Calculated properties

Formula & Symmetry & measured & Functional & Result \\
\hline
O5 Po2 Rb2 & Pba2 & - & HSE06 with spin-orbit coupling & energy gap E$_g$ from the HSE06 hybrid functional with spin–orbit interaction 1.97 eV; HSE06 spin-splitting energy ΔE at the VBM 384 meV; HSE06 valence-band-edge Rashba constant 2.18 eV Å; HSE06 share of the spin texture along one axis near the VBM 66 %; HSE06-calculated overall uniaxial share of spin polarisation at the valence band edge 66 %; HSE06 spin-splitting energy ΔE at the CBM 284 meV \\
Pb1 Sr2 & P6$_3$/mmc & - & r²SCAN & ΔH$_f$ -0.68 eV per atom \\
La3 N6 Ta2 & I4/mmm & volume = 15.38 Å³/atom (293 K, diffraction) & r²SCAN & atomic volume 15.2 Å³ per atom \\
Ge1 H4 I3 N1 & R3m & - & rev-vdW-DF2 & ΔH$_f$ -0.36 eV per atom \\
Ca1 Co1 O4 Sm1 & I4mm & - & r²SCAN & ΔH$_f$ -2.73 eV per atom \\
Pr1 Zn2 & Imma & - & PBEsol & fully quasi-harmonic average linear thermal expansivity at room temperature using the PBEsol functional 20.0 ppm/°C; PBEsol percentage of the other modes' thermal expansion cancelled at room temperature by phonons that stiffen on expansion 0.0 %; PBEsol-calculated average linear TEC mismatch with a 21 × 10⁻⁶ K⁻¹ target at room temperature 2.9 ppm/°C \\
I6 Pb1 Pt1 & C2/c & - & r2SCAN+rVV10 & ΔH$_f$ -0.30 eV per atom \\
gold(I) chloride & Cmme & - & HSE06 & calculated minimum vertical gap between the valence and conduction bands 2.81 eV \\
C1 Ca2 F2 N2 & P$\bar{1}$ & - & HSE06 & static ε$_r$ 8.4 \\
H1 K2 Nb1 O4 & Pc & - & r²SCAN & atomic volume 13.9 Å³ per atom \\
N1 Pd4 Tc2 & P3m1 & - & isotropic Eliashberg theory in PBEsol & superconducting transition temperature from isotropic Eliashberg theory 0.4 K \\
Ir1 Sn1 Ta1 & F$\bar{4}$3m & - & r2SCAN+rVV10 & ρ$_{calc}$ 13.87 g/cm^3; decomposition energy (negative if stable) -167 meV per atom; cohesive energy 7.08 eV per atom \\
Cu1 S8 Sb5 & P$\bar{1}$ & - & r2SCAN+rVV10 & total magnetic moment per atom 0.00 μ_B/atom \\
Bi3 Ti5 Zn1 & P6$_3$/mcm & - & PBEsol, Reuss's bound at 300 K & Reuss-averaged bulk modulus at room temperature (PBEsol) 106.9 GPa \\
Al1 In3 S1 Se5 & Pm & - & r2SCAN+rVV10 & atomic volume 25.8 Å³ per atom \\
O4 P1 Rh1 Sn3 & R3 & - & r2SCAN+rVV10, calibrated & ¹¹⁹Sn Mössbauer isomer shift 2.67 mm/s \\